Q: What does DFT-PBEsol give for AlTa (P4/mmm)?
A: The lowest q = 0 optical phonon frequency ν_opt (minus sign if imaginary) is 217.6 cm⁻¹.

Task: estimate the MACE-MPA-0 (machine-learned potential) result for CuRuTi2 (P4/mmm).
Answer: lowest q = 0 optical phonon frequency ν_opt (minus sign if imaginary) 125.5 cm⁻¹

Q: What does DFT-PBEsol give for antifluorite K2Se?
A: The lowest q = 0 optical phonon frequency ν_opt (minus sign if imaginary) is 122.0 cm⁻¹, the Tr(κL)/3 at room temperature is 2.872 W/m·K and the average lattice thermal conductivity of the isotopically pure crystal at room temperature is 2.905 W/m·K.

Task: estimate the DFT-PBEsol result for CSc2 (P-3m1).
Answer: lowest q = 0 optical phonon frequency ν_opt (minus sign if imaginary) 211.0 cm⁻¹

Task: estimate the SevenNet-0 (machine-learned potential) result for B2 AlRu ((001) biaxial strain, ε∥ = +2.4%, ε⊥ = 0).
Answer: lowest q = 0 optical phonon frequency ν_opt (minus sign if imaginary) 150.9 cm⁻¹

Task: estimate the DFT-PBEsol result for half-Heusler CoSbTi (under biaxial strain of -1.2% in the (001) plane).
Answer: lowest q = 0 optical phonon frequency ν_opt (minus sign if imaginary) 233.2 cm⁻¹, ε∞ (isotropic average) 19.66, Tr(κL)/3 at room temperature 26.60 W/m·K, κL (⊥ c, 300 K) 27.07 W/m·K, c-axis lattice thermal conductivity at room temperature 25.65 W/m·K and average lattice thermal conductivity of the isotopically pure crystal at room temperature 27.26 W/m·K
Experiment gives unstrained CoSbTi (F-43m) a thermal conductivity of 19 W/(m K) (polycrystal, 295 K). Experiment gives unstrained CoSbTi (half-Heusler, F-43m) a thermal conductivity of 24 W/(m K) (298 K).

Q: What does DFT-PBEsol give for SeTeZn2 (P-4m2) (ε_[001] = +1%, uniaxial)?
A: The lowest q = 0 optical phonon frequency ν_opt (minus sign if imaginary) is 59.79 cm⁻¹, the Tr(κL)/3 at room temperature is 12.29 W/m·K, the κL (⊥ c, 300 K) is 12.41 W/m·K, the c-axis lattice thermal conductivity at room temperature is 12.04 W/m·K and the average lattice thermal conductivity of the isotopically pure crystal at room temperature is 12.75 W/m·K.

Q: What does PET-MAD-S 1.6 (machine-learned potential) give for Ti2MoRu (P4/mmm)?
A: The lowest q = 0 optical phonon frequency ν_opt (minus sign if imaginary) is 143.6 cm⁻¹.